MgZnO2 (magnesium zinc oxide) [R3m] by PBEsol+U → calculated smallest direct gap 2.164 eV; vs experimental value: MgZnO2 (alloy, P63mc): band gap = 4.5 eV (film)
TiSn2C3 (titanium tin carbide) [P6_3mc] by HSE06 → calculated smallest direct gap 2.564 eV
CsZn4P3 [R-3m] by PBEsol → calculated smallest direct gap 0.372 eV
3R-MoSSe [R3m] by HSE06+D3(BJ) → calculated smallest direct gap 2.234 eV
wurtzite-kesterite Ag2ZnSiS4, -3% [001] uniaxial strain by LDA → calculated smallest direct gap 1.957 eV; vs experimental value: unstrained Ag2ZnSiS4 (Pc): optical gap = 3.28 eV (at an unstated temperature, by diffuse reflectance spectroscopy)
Ba2BiTaO6 (barium bismuth tantalum oxide) [R-3], at 5 GPa by HSE06 → calculated smallest direct gap 3.534 eV; vs experimental value: Ba2BiTaO6 (R-3): band gap = 3.2 eV (film, 40 nm, optical absorption)
K3TeH [Pm-3m] by RS-DDH → calculated smallest direct gap 4.677 eV
zinc telluride, +1% [111] uniaxial strain by CAM-B3LYP → calculated smallest direct gap 4.677 eV; vs experimental value: unstrained ZnTe (sphalerite, F-43m): band gap = 2.2 eV